With B3LYP, we obtain for SrPbZn2O2S2 [P3m1] a computed smallest direct gap of 3.754 eV.

With PBEsol, we obtain for Al2FeLa3O9 [Cmmm] (uniaxial [010] strain of -0.8%) a net magnetic moment of 0.08 μB per atom.

Calculations on C2H4P4 [Cc] with rVV10 yield a hole mass (harmonic mean over directions) of 0.904 m_e.

Calculations on TiMgCl6 [R-3] with SevenNet-l3i5 (machine-learned potential) yield a volume of 23.6 Å³ per atom.

Calculations on kesterite SnZnCu2Se4 [I-4] with SG4 yield a volume of 22.6 Å³ per atom. Experiment gives SnZnCu2Se4 (I-42m) a volume of 22.93 Å³/atom (diffraction).

Calculations on InTi7N2 [Fm-3m] with MACE-MPA-0 (machine-learned potential) yield a bulk modulus of 132 GPa.

With r2SCAN, we obtain for Cu3Sr2O5 [Cmmm] a formation energy of -1.71 eV per atom.

Calculations on wurtzite-stannite ZnCu2GeS4 ([010] axis strained by +1.6%, remaining dimensions unchanged) with HSEsol yield a computed smallest direct gap of 1.692 eV. Experiment gives unstrained ZnCu2GeS4 (Pmn21) a smallest direct gap of 2.38 eV (300 K, electrolyte electroreflectance).